crystal; space group; system; experimental value; theory; result
LiNaTe; Pnma, no. 62; -; -; r2SCAN+rVV10; enthalpy of formation -1.2 eV/atom
CaIrSi3; I4mm; spin-orbit: if heavy; -; Eliashberg theory (on r2SCAN's linear response, with PBEsol's spin-orbit correction); "coherence length ξ of the defect-free superconductor from r2SCAN, with any correction for spin-orbit interaction 133 nm; superconducting gap variation across the Fermi surface (r2SCAN, SOC-corrected where applicable) 40 %; electron–phonon coupling constant times mean square phonon energy (r2SCAN, including any spin–orbit correction) 414 meV²"
InPd2Sb; P4/mmm, no. 123; -; -; PBEsol; "shear modulus G 23 GPa; Young's modulus (Y) 66 GPa"
Sn3Sc5O; P6_3/mcm, no. 193; -; -; r2SCAN+rVV10; "ρ_calc 5.56 g/cm³; energy relative to competing phases 0 meV atom⁻¹; cohesive energy of the solid 5.17 eV/atom; Fermi-level density of states 0.39 per eV per atom"
Al2PdAgO4; R-3m, no. 166; -; -; r2SCAN; "width of the photon-energy interval showing hyperbolic behaviour 0.66 eV; CIELAB chroma 2; lightness L* 48; red–green coordinate a* 0.00; colour coordinate b* 2; minimum ħω_p over polarizations 0.02 eV"
CaAs2O6; P63/mcm; -; -; r2SCAN; "ρ_calc 4.58 g/cm³; energy relative to competing phases -70 meV atom⁻¹; cohesive energy of the solid 4.70 eV/atom"
IrGaTeO6 (210) surface; P4_2nm, no. 102; -; -; r2SCAN; γ_surf 1.3 J/m2
Co4V3TiCaNaSb6; Pm, no. 6; -; -; r2SCAN; atomic volume 20 Å³/atom
RuWB4; P-6m2, no. 187; -; -; r2SCAN; "ρ_calc 9.89 g/cm³; energy relative to competing phases 44 meV atom⁻¹; cohesive energy of the solid 6.82 eV/atom; Fermi-level density of states 0.33 per eV per atom"
Cu2SO4; Fddd, no. 70; temperature: 600, bands: hse06, carriers: holes, doping: 19; -; AMSET without the carriers' screening of phonons (r2SCAN's bands fitted to HSE06's, with spin-orbit coupling); "AMSET-predicted Seebeck coefficient α at nh = 10¹⁹ cm⁻³ and T = 600 K 610 uV/K; AMSET-calculated p-type power factor maximized over carrier concentration at 600 K 2.1 μW/(cm K²); AMSET best-axis power factor S²σ at optimal hole doping at 600 K 4.1 μW/(cm K²); thermoelectric power factor (PF) anisotropy ratio, best/worst axis, with hole doping optimized for the best axis (AMSET, T = 600 K) 4.2; p-type zT_max at 600 K for an assumed κ_lat 0.12"
Ga2AgSi2As5; C2, no. 5; -; -; r2SCAN; "Debye-averaged speed of sound 3.17 km s⁻¹; maximum sound velocity over all directions 5.36 km s⁻¹; minimum acoustic velocity v_min over all propagation directions 2.33 km s⁻¹; Zac (polycrystalline) 25.4 MRayl; κ_min (Cahill, 300 K) 0.70 W/(m·K)"
HfSi2; Fddd; -; -; r2SCAN; magnetic moment per atom 0.0 μB per atom
Bi4Sc3ThAc2Sb2; C2/m, no. 12; -; -; r2SCAN; "ρ_calc 8.20 g/cm³; energy relative to competing phases 59 meV atom⁻¹; cohesive energy of the solid 4.30 eV/atom; Fermi-level density of states 0.25 per eV per atom"
BiAgTe2; R-3m, no. 166; -; BiAgTe2 (P-3m1): volume = 29.89 Å³/atom (diffraction); r2SCAN+rVV10; atomic volume 29 Å³/atom
MgZnO2; P3m1; -; MgZnO2 (alloy, P63mc): band gap = 4.5 eV (film); HSE06; calculated band gap Eg 3.4 eV
Pt2Y2O7; Fd-3m, no. 227; -; -; HSE06; calculated band gap Eg 3.2 eV